Bi₂ScAlO₆ (R3), +0.75% isotropic strain within the (0001) plane / r2SCAN+D3(BJ) / lowest optical phonon at the zone centre (negative if imaginary) 74.72 cm⁻¹ / mean electronic relative permittivity 5.547 / long-wavelength refractive index (mean over directions) 2.355 / birefringence (extraordinary less ordinary index) -0.064
RuRh7 (Fm-3m) / PET-OMAD-S (machine-learned potential) / bulk modulus 282 GPa
MoAgNi₂ (Pmm2) / MACE-MPA-0 (machine-learned potential) / shear modulus (Hill average) 48.63 GPa / Young's modulus (Hill average) 133.7 GPa / Poisson's ratio (Hill average) 0.374 / longitudinal speed of sound in a polycrystal 4.986 km/s / transverse speed of sound in a polycrystal 2.235 km/s / elastic Debye temperature 313.7 K
AgCu₃In₂ (P3m1) / LDA / density of states within about 0.2 eV of the Fermi level 0.328 states/eV per atom
CoNi₂Mn (R-3m) / HSE06 / density of states within about 0.2 eV of the Fermi level 0.393 states/eV per atom / spin polarisation near the Fermi level -43.95 % / largest spin moment on one atom 3.999 μB
InGaV₂O₈ (C2/m) / HLE16 / mean electron effective mass 3.42 m_e
GeTiS₂Se₂ (P3m1) / r2SCAN+rVV10 / density of states within about 0.4 eV of the Fermi level 0.202 states/eV per atom
TiTa₂V₃N₆ (P3m1) / PBEsol (remark: doubtful) / phonon-limited resistivity at 300 K 36.7 μΩ cm
RbKTl2Br4 (P2/m) / r2SCAN+SOC / mean electron effective mass 0.50 m_e
Cd₄SiGeO₈ (F-43m), with the lattice vectors of Zn₄SiGeO₈ / r²SCAN (remark: without LO-TO splitting) / highest zone-center phonon frequency 1029 cm-1
Cu8SeO3 (F-43m) / r2SCAN+D4 / birefringence (extraordinary less ordinary index) 0.000
TaMoS₃Te (P3m1), +2% (0001) biaxial strain, out-of-plane dimension fixed / HSE06+D3(BJ) / net magnetic moment 0.14 μB/atom
Ta₄Nb₃ (P6/mmm) / r²SCAN / lowest optical phonon at the zone centre (negative if imaginary) 75.92 cm⁻¹
HfTaNbC2 (Imm2), +2% biaxial strain in the (001) plane / PBEsol / computed band gap 0.00 eV
Fr₂TlInBr₆ (Fm-3m) / PBEsol / formation energy -1.35 eV/atom
Zr₆CSb (R-3), with the lattice vectors of Ti₆CSb / r²SCAN / mean distance to the nearest neighbour 2.241 Å / mean distance from the Zr site to its first shell of neighbours 2.147 Å
Mg₃ZnS₃Te (R3m), with the lattice vectors of Cd₃ZnS₃Te / PBEsol (remark: without LO-TO splitting) / highest zone-center phonon frequency 309 cm-1
Ba2BiSbO2Te3 (Cm) / r2SCAN-L / energy of mixing from Ba2Bi2O2Te3 and Ba2Sb2O2Te3 in the C2/m structure -0.115 meV/atom
wurtzite CdTe (P6₃mc), uniaxial strain ∥ [0001]: +1% / LDA (remark: without LO-TO splitting) / highest zone-center phonon frequency 153 cm-1; vs measured: unstrained CdTe (F-43m): highest zone-centre phonon 141 cm⁻¹ (Raman scattering)
MoPt₃ (P6₃/mmc) / PBEsol / density of states within about 0.2 eV of the Fermi level 0.708 states/eV per atom
Zn₂HfO₄ (Cmmm) / LDA (remark: without LO-TO splitting) / highest zone-center phonon frequency 702 cm-1
KBC (P63/mmc) / r²SCAN / volume 11.6 Å³/atom
Sr₂MgP₂ (Cmc2₁) / r²SCAN / formation energy -1.24 eV/atom
HfRuRhIn (F-43m) / HSE06 (remark: without LO-TO splitting) / highest zone-center phonon frequency 207 cm-1